DFT results

wurtzite SiGe in P63mc, +2% uniaxial strain along [1-100] / DFT (PBE) / cell parameter a 3.999 angstrom / c lattice constant 6.496 angstrom / ρ 3.764 g/cm^3 / avg. NN distance r_NN 2.427 angstrom / shortest Si nearest-neighbour distance 2.427 angstrom / maximum first-shell bond length around silicon 2.445 angstrom
Y2GeSiO7 in Cm, uniaxially strained by +2% along [001] / DFT (PBEsol) / conduction-band effective mass 0.47 mₑ
NiAuCo2In2 in P3m1 / SevenNet-0 (machine-learned potential) (remark: without LO-TO splitting) / highest phonon wavenumber at q = 0 (without LO–TO splitting) 187 cm^-1
InAl2P3 in P3m1, P = 4 GPa / GW (G0W0 from LDA) / calculated bandgap energy 1.8 eV
Ir2NiAgAl8 in C222 / MACE-MPA-0 (machine-learned potential) / G_H 44.09 GPa / VRH Young's modulus 119.2 GPa / Hill-averaged Poisson ratio 0.352 / polycrystalline P-wave velocity 5.354 km/s / transverse acoustic velocity v_T in polycrystalline form 2.557 km/s / Debye temperature Θ_D from the average sound velocity 341.7 K
NiRu in P4/mmm / revPBE / cell volume per atom 13 Å^3/atom
alpha-GeTe in R3m, +0.8% biaxial strain in the (11-20) plane / DFT (PBEsol) / lattice strain perpendicular to the (11-20) planes -0.356 %
NbWS3Se in C2/m, +1.5% (100) biaxial strain / PBE+D3(BJ) (remark: doubtful) / electronic DOS in a window of about ±0.4 eV centered on the Fermi energy 0.456 states/eV per atom
Cu6Al5 in C2/c, +1% (001) biaxial strain / EAM (force field) / cell volume per atom 14 Å^3/atom
YRe2SiC in Cmcm, +1.5% uniaxial strain along [100] / PET-OMat-S (machine-learned potential) / strain energy E_s 1.929 meV per atom / uniaxial stress (tension positive) 2.689 GPa
BaTaO3 in Pm-3m, -3% (001) biaxial strain / r2SCAN meta-GGA / electronic DOS in a window of about ±0.2 eV centered on the Fermi energy 0.218 states/eV per atom
Li4PbSe2I2 in P4/mmm, uniaxially strained by +1.2% along [100] / HSE06@PBE / calculated bandgap energy 1.4 eV
Ni3Cu3Sn2 in Pm / MACE-MPA-0 (machine-learned potential) / minimum optical phonon frequency ω_min at the Γ point (imaginary modes negative) 77.61 cm^-1
trigonal K1.5Na0.5CrO4, -1% (10-10) biaxial strain / CHGNet 0.3.0 (machine-learned potential) / strain energy E_s 0.405 meV per atom / mean in-plane stress σ_∥ (positive = tensile) -0.376 GPa
Si3C2 in R3m, -4.5% (0001) biaxial strain / DFT-LDA / electronic DOS in a window of about ±0.2 eV centered on the Fermi energy 0.126 states/eV per atom
GaAl2P2N in P3m1 / MACE-MPA-0 (machine-learned potential) / minimum optical phonon frequency ω_min at the Γ point (imaginary modes negative) 92.14 cm^-1
KYS2 in R-3m / WC / calculated bandgap energy 2.1 eV [measured: KYS2 (R-3m): band gap 4.01 eV (doped, band edge in photoluminescence excitation)]
ordered GaTe0.25Se0.5S0.25, 2D sheet / DFT (PBEsol) (remark: doubtful) / E_vac − E_VBM 5.2 eV
CaAl2 in I4/mmm / DFT (PBE) (remark: without LO-TO splitting) / highest phonon wavenumber at q = 0 (without LO–TO splitting) 251 cm^-1
InGaNAs in P3m1, +0.5% biaxial strain in the (11-20) plane / MACE-MPA-0 (machine-learned potential) / strain energy E_s 0.363 meV per atom / mean in-plane stress σ_∥ (positive = tensile) 0.598 GPa
NaBiS2 in R-3m / revPBE / calculated bandgap energy 1.6 eV [measured: NaBiS2 (alloy, Fm-3m): band gap 1.4 eV (nanostructure, optical absorption)]
MnFe4Co3 in Cmm2, +1.5% (001) biaxial strain / DFT (PBE) / electronic DOS in a window of about ±0.2 eV centered on the Fermi energy 1.005 states/eV per atom / degree of spin polarisation around E_F -12.43 % / highest spin magnetic moment among all atomic sites 2.629 Bohr magnetons / mean in-plane stress σ_∥ (positive = tensile) 4.835 GPa
RbLaAl2Ge2 in Pmm2 / PET-MAD-S 1.6 (machine-learned potential) / cell volume per atom 26 Å^3/atom
WNbC2 in R-3m / DFT (PBE) / electronic DOS in a window of about ±0.2 eV centered on the Fermi energy 0.424 states/eV per atom / ⟨v_F⟩ 6.905 10⁵ m/s
V2ReOsO8 in P21/m / PBE+U / E_form -2.1 eV atom⁻¹
Cd3O2S in P-3m1 / HSEsol / calculated bandgap energy 0.0 eV
PbHg5S2Se4 in Cm / MACE-MPA-0 (machine-learned potential) / cell volume per atom 31 Å^3/atom
CdIn2Se4 in Aem2 / DFT (PBEsol) / cell volume per atom 28 Å^3/atom
RbTiOSe in Pmm2 / DFT (PBEsol) / net magnetization 0.2 μ_B/atom
W3Co3Ge2Si in P-6 / MACE-MPA-0 (machine-learned potential) / bulk modulus K 230 GPa
AlBP2 in P3m1, -2% (0001) biaxial strain / r2SCAN meta-GGA (remark: doubtful) / conduction-band effective mass 0.39 mₑ
Ba2TiSnO6 in Amm2, uniaxially strained by +2.4% along [100] / optB88-vdW / conduction-band effective mass 0.35 mₑ